Simulation summary

## WFr2OCl5 in #107, at a pressure of 4 GPa
PET-MAD-S 1.6 (machine-learned potential) results
frequency of the lowest Γ-point optical mode (negative values denote imaginary frequencies): 29.81 cm^-1

## cadmium silicon arsenide in #115
PBEsol results
C33: 104.7 GPa
C44: 35.54 GPa
ν_VRH: 0.329
longitudinal wave velocity of the polycrystalline aggregate: 4.432 km s⁻¹
aggregate shear-wave velocity VS: 2.237 km s⁻¹
θD from the mean sound velocity: 259.3 K

## ordered Ga0.8Al0.2N in #119, at a pressure of 8 GPa
r²SCAN results
remark: without LO-TO splitting
highest phonon wavenumber at q = 0 (without LO–TO splitting): 816 cm^-1

## potassium sodium gold selenide (KNa2AuSe2) in #58
r²SCAN results
θD from the mean sound velocity: 169.1 K

## β-strontium aluminate in #182
HSE06 results
average volume per atom: 14.0 A^3/atom
lab value: SrAl2O4 (P21): volume 13.71 Å³/atom (diffraction)

## intermetallic TaNi2Al in #225
EAM (force field) results
average volume per atom: 13.7 A^3/atom

## ordered GeS0.4Se0.6 in #166
HISS results
calculated electronic band gap: 0.32 eV

## gallium carbide (Ga4C3) in #166, +1.6% (0001) biaxial strain
r²SCAN results
average volume per atom: 12.6 A^3/atom